{"compound": "CsMgBr3", "space_group": "P63/mmc", "method": "r2SCAN, harmonic", "lowest optical phonon at Γ (negative if imaginary) by r2SCAN [cm⁻¹]": 32, "highest phonon at Γ without the LO shift by r2SCAN [cm⁻¹]": 326, "lowest phonon among the waves that double the cell (negative if imaginary) by r2SCAN [cm⁻¹]": 13, "most imaginary phonon (negative, or 0 if there is none) by r2SCAN [cm⁻¹]": 0, "top of the phonon spectrum by r2SCAN [cm⁻¹]": 326, "mean phonon frequency by r2SCAN [cm⁻¹]": 109}
{"compound": "AlB2-type Al2Th", "method": "r2SCAN, harmonic", "lowest optical phonon at Γ (negative if imaginary) by r2SCAN [cm⁻¹]": 148, "highest phonon at Γ without the LO shift by r2SCAN [cm⁻¹]": 398, "lowest phonon among the waves that double the cell (negative if imaginary) by r2SCAN [cm⁻¹]": 56, "most imaginary phonon (negative, or 0 if there is none) by r2SCAN [cm⁻¹]": 0, "top of the phonon spectrum by r2SCAN [cm⁻¹]": 412, "mean phonon frequency by r2SCAN [cm⁻¹]": 204}
{"compound": "NbTiNdO6", "space_group": "P2_1/c", "method": "r2SCAN, harmonic", "lowest optical phonon at Γ (negative if imaginary) by r2SCAN [cm⁻¹]": 46, "highest phonon at Γ without the LO shift by r2SCAN [cm⁻¹]": 859, "lowest phonon among the waves that double the cell (negative if imaginary) by r2SCAN [cm⁻¹]": 42, "most imaginary phonon (negative, or 0 if there is none) by r2SCAN [cm⁻¹]": 0, "top of the phonon spectrum by r2SCAN [cm⁻¹]": 859, "mean phonon frequency by r2SCAN [cm⁻¹]": 364}
{"compound": "CaN8", "space_group": "Im-3m", "method": "r2SCAN, harmonic", "lowest optical phonon at Γ (negative if imaginary) by r2SCAN [cm⁻¹]": 83, "highest phonon at Γ without the LO shift by r2SCAN [cm⁻¹]": 2230, "lowest phonon among the waves that double the cell (negative if imaginary) by r2SCAN [cm⁻¹]": 37, "most imaginary phonon (negative, or 0 if there is none) by r2SCAN [cm⁻¹]": 0, "top of the phonon spectrum by r2SCAN [cm⁻¹]": 2230, "mean phonon frequency by r2SCAN [cm⁻¹]": 491}
{"compound": "MoFeLi3O5", "space_group": "P-1", "method": "r2SCAN, harmonic", "lowest optical phonon at Γ (negative if imaginary) by r2SCAN [cm⁻¹]": 134, "highest phonon at Γ without the LO shift by r2SCAN [cm⁻¹]": 704, "lowest phonon among the waves that double the cell (negative if imaginary) by r2SCAN [cm⁻¹]": 74, "most imaginary phonon (negative, or 0 if there is none) by r2SCAN [cm⁻¹]": 0, "top of the phonon spectrum by r2SCAN [cm⁻¹]": 734, "mean phonon frequency by r2SCAN [cm⁻¹]": 357}
{"compound": "CaThTcH6", "space_group": "F-43m", "method": "r2SCAN, harmonic", "lowest optical phonon at Γ (negative if imaginary) by r2SCAN [cm⁻¹]": 135, "highest phonon at Γ without the LO shift by r2SCAN [cm⁻¹]": 1651, "lowest phonon among the waves that double the cell (negative if imaginary) by r2SCAN [cm⁻¹]": -56, "most imaginary phonon (negative, or 0 if there is none) by r2SCAN [cm⁻¹]": -56, "top of the phonon spectrum by r2SCAN [cm⁻¹]": 1651}
{"compound": "Sr4As2O", "space_group": "I4/mmm", "method": "r2SCAN, harmonic", "lowest optical phonon at Γ (negative if imaginary) by r2SCAN [cm⁻¹]": 50, "highest phonon at Γ without the LO shift by r2SCAN [cm⁻¹]": 357, "lowest phonon among the waves that double the cell (negative if imaginary) by r2SCAN [cm⁻¹]": 19, "most imaginary phonon (negative, or 0 if there is none) by r2SCAN [cm⁻¹]": 0, "top of the phonon spectrum by r2SCAN [cm⁻¹]": 451, "mean phonon frequency by r2SCAN [cm⁻¹]": 139}
{"compound": "Cu3Y3Sb4", "space_group": "I-43d", "system": "element: Sb", "method": "r2SCAN, harmonic", "lowest optical phonon at Γ (negative if imaginary) by r2SCAN [cm⁻¹]": 77, "highest phonon at Γ without the LO shift by r2SCAN [cm⁻¹]": 204, "lowest phonon among the waves that double the cell (negative if imaginary) by r2SCAN [cm⁻¹]": 58, "most imaginary phonon (negative, or 0 if there is none) by r2SCAN [cm⁻¹]": 0, "top of the phonon spectrum by r2SCAN [cm⁻¹]": 207, "mean phonon frequency by r2SCAN [cm⁻¹]": 133}
{"compound": "Rh2LiSb", "space_group": "Fm-3m", "system": "element: Sb", "method": "r2SCAN, harmonic", "lowest optical phonon at Γ (negative if imaginary) by r2SCAN [cm⁻¹]": 167, "highest phonon at Γ without the LO shift by r2SCAN [cm⁻¹]": 386, "lowest phonon among the waves that double the cell (negative if imaginary) by r2SCAN [cm⁻¹]": 96, "most imaginary phonon (negative, or 0 if there is none) by r2SCAN [cm⁻¹]": 0, "top of the phonon spectrum by r2SCAN [cm⁻¹]": 394, "mean phonon frequency by r2SCAN [cm⁻¹]": 211}
{"compound": "InBi2NaO6", "space_group": "P3", "system": "element: Bi", "method": "r2SCAN, harmonic", "lowest optical phonon at Γ (negative if imaginary) by r2SCAN [cm⁻¹]": 44, "highest phonon at Γ without the LO shift by r2SCAN [cm⁻¹]": 671, "lowest phonon among the waves that double the cell (negative if imaginary) by r2SCAN [cm⁻¹]": 24, "most imaginary phonon (negative, or 0 if there is none) by r2SCAN [cm⁻¹]": 0, "top of the phonon spectrum by r2SCAN [cm⁻¹]": 674, "mean phonon frequency by r2SCAN [cm⁻¹]": 283}
{"compound": "H4F5Cl", "space_group": "Cm", "method": "r2SCAN+D4, harmonic", "lowest optical phonon at Γ (negative if imaginary) by r2SCAN [cm⁻¹]": 51, "highest phonon at Γ without the LO shift by r2SCAN [cm⁻¹]": 3311, "lowest phonon among the waves that double the cell (negative if imaginary) by r2SCAN [cm⁻¹]": 11, "most imaginary phonon (negative, or 0 if there is none) by r2SCAN [cm⁻¹]": 0, "top of the phonon spectrum by r2SCAN [cm⁻¹]": 3355, "mean phonon frequency by r2SCAN [cm⁻¹]": 757}
{"compound": "La2IO6Cl", "space_group": "P21212", "system": "element: I", "method": "r2SCAN, harmonic", "lowest optical phonon at Γ (negative if imaginary) by r2SCAN [cm⁻¹]": 20, "highest phonon at Γ without the LO shift by r2SCAN [cm⁻¹]": 732, "lowest phonon among the waves that double the cell (negative if imaginary) by r2SCAN [cm⁻¹]": 17, "most imaginary phonon (negative, or 0 if there is none) by r2SCAN [cm⁻¹]": 0, "top of the phonon spectrum by r2SCAN [cm⁻¹]": 760, "mean phonon frequency by r2SCAN [cm⁻¹]": 322}
{"compound": "AgNa3Br4", "space_group": "Pm-3m", "system": "element: Ag", "method": "r2SCAN+rVV10, harmonic", "lowest optical phonon at Γ (negative if imaginary) by r2SCAN [cm⁻¹]": 38, "highest phonon at Γ without the LO shift by r2SCAN [cm⁻¹]": 174, "lowest phonon among the waves that double the cell (negative if imaginary) by r2SCAN [cm⁻¹]": 30, "most imaginary phonon (negative, or 0 if there is none) by r2SCAN [cm⁻¹]": 0, "top of the phonon spectrum by r2SCAN [cm⁻¹]": 211, "mean phonon frequency by r2SCAN [cm⁻¹]": 110}
{"compound": "gadolinium(III) fluoride (GdF3)", "space_group": "P6_3/mmc", "method": "harmonic phonons (r2SCAN, with PBEsol's Born charges)", "lowest optical phonon at Γ (negative if imaginary) by r2SCAN [cm⁻¹]": 61, "highest phonon at Γ without the LO shift by r2SCAN [cm⁻¹]": 483, "lowest phonon among the waves that double the cell (negative if imaginary) by r2SCAN [cm⁻¹]": -68, "most imaginary phonon (negative, or 0 if there is none) by r2SCAN [cm⁻¹]": -133, "top of the phonon spectrum by r2SCAN [cm⁻¹]": 497}
{"compound": "Ti2Th3N6", "space_group": "I4/mmm", "method": "r2SCAN, harmonic", "lowest optical phonon at Γ (negative if imaginary) by r2SCAN [cm⁻¹]": 56, "highest phonon at Γ without the LO shift by r2SCAN [cm⁻¹]": 622, "lowest phonon among the waves that double the cell (negative if imaginary) by r2SCAN [cm⁻¹]": 46, "most imaginary phonon (negative, or 0 if there is none) by r2SCAN [cm⁻¹]": 0, "top of the phonon spectrum by r2SCAN [cm⁻¹]": 829, "mean phonon frequency by r2SCAN [cm⁻¹]": 309}
{"compound": "ThCs2I6", "space_group": "Fm-3m", "system": "element: Cs", "method": "r2SCAN+rVV10, harmonic", "lowest optical phonon at Γ (negative if imaginary) by r2SCAN [cm⁻¹]": -12, "highest phonon at Γ without the LO shift by r2SCAN [cm⁻¹]": 153, "lowest phonon among the waves that double the cell (negative if imaginary) by r2SCAN [cm⁻¹]": -10, "most imaginary phonon (negative, or 0 if there is none) by r2SCAN [cm⁻¹]": -12, "top of the phonon spectrum by r2SCAN [cm⁻¹]": 170}
{"compound": "CsCuS", "space_group": "Cmcm", "system": "element: Cu", "method": "r2SCAN, harmonic", "lowest optical phonon at Γ (negative if imaginary) by r2SCAN [cm⁻¹]": 32, "highest phonon at Γ without the LO shift by r2SCAN [cm⁻¹]": 422, "lowest phonon among the waves that double the cell (negative if imaginary) by r2SCAN [cm⁻¹]": 16, "most imaginary phonon (negative, or 0 if there is none) by r2SCAN [cm⁻¹]": 0, "top of the phonon spectrum by r2SCAN [cm⁻¹]": 433, "mean phonon frequency by r2SCAN [cm⁻¹]": 137}
{"compound": "Rb4N9I", "space_group": "Im-3", "method": "r2SCAN+rVV10, harmonic", "lowest optical phonon at Γ (negative if imaginary) by r2SCAN [cm⁻¹]": 49, "highest phonon at Γ without the LO shift by r2SCAN [cm⁻¹]": 2101, "lowest phonon among the waves that double the cell (negative if imaginary) by r2SCAN [cm⁻¹]": 38, "most imaginary phonon (negative, or 0 if there is none) by r2SCAN [cm⁻¹]": 0, "top of the phonon spectrum by r2SCAN [cm⁻¹]": 2127, "mean phonon frequency by r2SCAN [cm⁻¹]": 419}
{"compound": "TiPdSr2O6", "space_group": "C2/m", "method": "r2SCAN, harmonic", "lowest optical phonon at Γ (negative if imaginary) by r2SCAN [cm⁻¹]": 48, "highest phonon at Γ without the LO shift by r2SCAN [cm⁻¹]": 783, "lowest phonon among the waves that double the cell (negative if imaginary) by r2SCAN [cm⁻¹]": -32, "most imaginary phonon (negative, or 0 if there is none) by r2SCAN [cm⁻¹]": -32, "top of the phonon spectrum by r2SCAN [cm⁻¹]": 809}
{"compound": "caesium metaarsenite (CsAsO2)", "space_group": "Ama2", "method": "r2SCAN, harmonic", "lowest optical phonon at Γ (negative if imaginary) by r2SCAN [cm⁻¹]": 34, "highest phonon at Γ without the LO shift by r2SCAN [cm⁻¹]": 839, "lowest phonon among the waves that double the cell (negative if imaginary) by r2SCAN [cm⁻¹]": -7, "top of the phonon spectrum by r2SCAN [cm⁻¹]": 851}
{"compound": "PdZnBi2O6", "space_group": "P2_1/c", "method": "r2SCAN, harmonic", "lowest optical phonon at Γ (negative if imaginary) by r2SCAN [cm⁻¹]": 61, "highest phonon at Γ without the LO shift by r2SCAN [cm⁻¹]": 580, "lowest phonon among the waves that double the cell (negative if imaginary) by r2SCAN [cm⁻¹]": 52, "most imaginary phonon (negative, or 0 if there is none) by r2SCAN [cm⁻¹]": 0, "top of the phonon spectrum by r2SCAN [cm⁻¹]": 611, "mean phonon frequency by r2SCAN [cm⁻¹]": 292}
{"compound": "In3AuCa4", "space_group": "Im-3m", "method": "r2SCAN, harmonic", "lowest optical phonon at Γ (negative if imaginary) by r2SCAN [cm⁻¹]": -33, "highest phonon at Γ without the LO shift by r2SCAN [cm⁻¹]": 209, "lowest phonon among the waves that double the cell (negative if imaginary) by r2SCAN [cm⁻¹]": 22, "most imaginary phonon (negative, or 0 if there is none) by r2SCAN [cm⁻¹]": -33, "top of the phonon spectrum by r2SCAN [cm⁻¹]": 209}
{"compound": "chalcopyrite silver selenogallate", "space_group": "I-42d", "system": "element: Ag", "method": "r2SCAN, harmonic", "lowest optical phonon at Γ (negative if imaginary) by r2SCAN [cm⁻¹]": 25, "highest phonon at Γ without the LO shift by r2SCAN [cm⁻¹]": 240, "lowest phonon among the waves that double the cell (negative if imaginary) by r2SCAN [cm⁻¹]": 26, "most imaginary phonon (negative, or 0 if there is none) by r2SCAN [cm⁻¹]": 0, "top of the phonon spectrum by r2SCAN [cm⁻¹]": 263, "mean phonon frequency by r2SCAN [cm⁻¹]": 138, "experimental value": "highest zone-centre phonon 254.8 cm⁻¹ (Raman scattering)"}
{"compound": "La2MgGeO6", "space_group": "R-3", "system": "element: La", "method": "r2SCAN, harmonic", "lowest optical phonon at Γ (negative if imaginary) by r2SCAN [cm⁻¹]": 43, "highest phonon at Γ without the LO shift by r2SCAN [cm⁻¹]": 725, "lowest phonon among the waves that double the cell (negative if imaginary) by r2SCAN [cm⁻¹]": 65, "most imaginary phonon (negative, or 0 if there is none) by r2SCAN [cm⁻¹]": 0, "top of the phonon spectrum by r2SCAN [cm⁻¹]": 725, "mean phonon frequency by r2SCAN [cm⁻¹]": 341}